DFT results

GaPtV (space group Cmcm, no. 63), ε_[010] = -4.5%, uniaxial / HSE06 / calculated electronic band gap 0.00 eV
LaCuSb2O7Cl (space group P4/mmm) / HSE12s / calculated electronic band gap 0.00 eV
rhombohedral As, at 2 gigapascals / HSE12s / calculated electronic band gap 0.00 eV [lab value: As (Cmce) at ambient pressure: band gap 0.29 eV (quoted from a scanning tunnelling study)]
octafluoronaphthalene (C10F8) / revPBE0 / calculated electronic band gap 4.75 eV
Ru3CoMn2Ca3Sb6 (space group F222, no. 22) / PBEsol+DMFT / calculated electronic band gap 0.00 eV
CuSr2F6 (space group Cmce, no. 64), ε_[100] = -0.5%, uniaxial / HSE06 / calculated electronic band gap 5.51 eV
AlHg4Hf5 (space group P4/mmm, no. 123) / HSE12s+SOC / calculated electronic band gap 0.00 eV
Ag5FI4 (space group I4/mmm, no. 139) / WC (remark: doubtful: the gap is so narrow that the bands may be crossed or inverted) / calculated electronic band gap 0.08 eV